DFT results

HSE06@PBE run on CdB₂I₈ in P3̄m1 finished: calculated Eg = 1.31 eV
DFT (r2SCAN) run on ScAlIn₂O₆ in R3, (101̄0)-plane biaxial strain: -1.2% finished: calculated Eg = 3.27 eV
DFT (PBE) run on La₂Sc₂PbSi in I4mm finished: calculated Eg = 0.00 eV
HSE06@PBE run on LaLuAl₂O₆ in I4̄2m, +1.2% axial strain in the [001] direction finished: calculated Eg = 5.51 eV
vdW-DF-C09 run on α-BaSnP₂O₈, -3% axial strain in the [010] direction finished: calculated Eg = 3.54 eV; vs observed: unstrained BaSnP2O8 (C2/m): optical gap 3.65 eV (UV absorption edge, UV-Vis absorption)
GW (G0W0 from PBE) run on SnPbO2 in Cmc21, +4.5% biaxial strain in the (001) plane finished: calculated Eg = 1.76 eV
DFT-LDA run on MgH₂ in Fm3̄m finished: calculated Eg = 0.00 eV
r2SCAN+rVV10 run on B1 InN finished: calculated Eg = 0.48 eV; vs observed: InN (wurtzite, P63mc): band gap 0.7 eV (298 K, approximate)
HSEsol run on Ge₂As₂Te₅ in P3̄m1 finished: calculated Eg = 0.57 eV
DFT (PBE) run on PdNiGeSi in Pm, +2.4% axial strain in the [100] direction finished: calculated Eg = 0.00 eV
optB88-vdW run on alpha-BiI in C2/m, +1.2% shear strain between [010] and [100] finished: calculated Eg = 0.69 eV; vs observed: BiI (C2/m): band gap 0.17 eV (roughly, a direct gap, at 80 K, by angle-resolved photoemission, on a single crystal)
PBE0 run on MgGeTe₃ in Pm, (001)-plane biaxial strain: +2.4% finished: calculated Eg = 1.36 eV
PBEsol0 run on Al₃GaSb₄ in P4̄3m finished: calculated Eg = 1.87 eV
HSE06@PBE run on GaAlAs₂ in P3m1 finished: calculated Eg = 1.72 eV
GW (G0W0 from PBE) run on cubic WO₃, +3% axial strain in the [111] direction finished: calculated Eg = 0.83 eV; vs observed: unstrained WO3 (P21/c): band gap 2.8 eV (approximate)
LAK run on L10-ordered MnGa, (001) biaxial strain, ε∥ = +1.5%, ε⊥ = 0 finished: calculated Eg = 0.00 eV
MS2 run on Ga₃Al₃N₄As₂ in Pmm2 finished: calculated Eg = 0.00 eV
HSEsol run on WSe₂, free-standing 2D crystal finished: calculated Eg = 2.27 eV
PW91 run on LuNi₄Sn in F4̄3m, (001)-plane biaxial strain: +1.5% finished: calculated Eg = 0.00 eV
DFT (PBEsol) run on K₄CuAgP₂ in C2/m, (100)-plane biaxial strain: +0.5% finished: calculated Eg = 1.11 eV
GW (G0W0 from PBE) run on LiNbO₂ in P6₃/mmc finished: calculated Eg = 2.43 eV
PBEsol+SOC run on Mg3Cd in Pm-3m finished: calculated Eg = 0.00 eV
WC run on wurtzite MgTe, (112̄0) biaxial strain, ε∥ = +2%, ε⊥ = 0 finished: calculated Eg = 2.16 eV; vs observed: unstrained MgTe (β, wurtzite, P63mc): band gap 3.49 eV (direct)
DFT (PBEsol) run on Ge₂BiSb₃Se₈ in Pm finished: calculated Eg = 0.00 eV
GW (G0W0 from LDA) run on 1T-HfS₂ in P3̄m1, (0001)-plane biaxial strain: -0.8% finished: calculated Eg = 1.80 eV; vs observed: unstrained HfS2 (P-3m1): band gap 2.0 eV (indirect)
DFT (PBEsol) run on CaTi4P6O24 in R-3, +2.25% uniaxial strain along [0001], other dimensions held finished: calculated Eg = 2.85 eV
GW (G0W0 from PBE) run on SnSi7 in P-43m finished: calculated Eg = 0.68 eV
rSCAN run on WMoSSe₃ in P3m1 finished: calculated Eg = 0.79 eV
hybrid DFT (HSE06) run on InGaSe₂ in P4/ncc finished: calculated Eg = 0.00 eV
DFT (PBE) run on KLaSn₂O₆ in P4/mmm, (001)-plane biaxial strain: +1.5% finished: calculated Eg = 0.91 eV
DFT (PBE) run on Pt4CoAl3 in P3m1, on the lattice of Rh4CoAl3 finished: calculated Eg = 0.00 eV
HSE06@PBE run on SnGe₃Se₄ in Pm, -0.75% axial strain in the [010] direction finished: calculated Eg = 1.05 eV